DFT results

crystal & space group & system & expt. & functional & result \\
\hline
Fe₆Ga₂N & Fm3̄m, No. 225 & - & - & r²SCAN & maximum magnetic moment on an individual atom 2.49 μB; volume magnetization μ_0M 0.00 T; modulus of the electron spin polarization P(E_F) 0.00 %; energy by which FM order is favored over the best competing order -39 meV per magnetic atom \\
Sc₈Mg₄Hf₄As₁₅Te & P4mm, No. 99 & point defect Hᵢ & - & r²SCAN & binding energy (BE) of one additional H atom -0.95 eV; relaxation volume Ω_rel of an interstitial hydrogen atom 3.8 Å3; net cell magnetic moment change ΔM for one added H atom 0.00 μB \\
ordered Rb₀.₅K₀.₅Si & P4̄2c, No. 112 & - & - & DD-r2SCANH with spin-orbit coupling & DD-r²SCANH direct–fundamental gap difference E_g,dir − E_g 0.06 eV \\
CuBe₃(0001) & P6₃/mmc, No. 194 & slab: large & - & r²SCAN & ΔE_Cl* (r2SCAN) -1.27 eV; ΔE_OH* (r2SCAN) -1.57 eV; ΔE(Cl*) − ΔE(OH*) computed with r2SCAN 0.30 eV \\
MgNi₂O₄ & P2/m, No. 10 & element: O & - & r2SCAN+U & formation energy of a surface O vacancy 1.32 eV \\
K₃SbSe₃(210) & P2₁3, No. 198 & - & - & r2SCAN+rVV10 & surface energy per unit area 0.37 J/m2 \\
Cu₁₆Ta₉Nb₆WO₄₈ & C2, No. 5 & - & - & r²SCAN & mean atomic volume 13.8 Å³ per atom \\
GaVO4 & I-43d & - & - & r²SCAN & modulus of rigidity (G) 9 GPa; Young's modulus E 26 GPa \\
Nb6AsSeS6 & Pm & - & - & r²SCAN & heat of formation -1.14 eV per atom \\
Ba₃CaMgSi₂N₆ & Cc, No. 9 & - & - & HSE & calculated band gap 2.86 eV \\
Ca₂CuGa₂As₃ & P6̄m2, No. 187 & - & - & DD-r2SCANH with spin-orbit coupling & calculated band gap 0.63 eV \\
YPO₄ (yttrium orthophosphate) & P2₁/c, No. 14 & - & YPO4 (I41/amd): optical gap 8.55 eV (powder, 7 K, exciton peak in VUV luminescence excitation spectrum) & HSE & calculated smallest direct gap 7.68 eV \\
TiNi₃ & P6₃/mmc, No. 194 & - & - & r²SCAN & modulus of rigidity (G) 94 GPa; Young's modulus E 246 GPa \\
Hf10Ta2Be4HgSi8Te4 & C2/m & - & - & r2SCAN+rVV10 & energy above the convex hull of competing phases 55 meV/atom; total density of states (TDOS) at E_F 0.26 per eV per atom \\
BaTiO2(O2) & Pna21 & - & - & HSE & calculated smallest direct gap 5.17 eV; calculated E_g^SOC 5.13 eV \\
SrRhGe3 & Cmmm & (110) surface & - & r²SCAN & electron work function 3.24 eV \\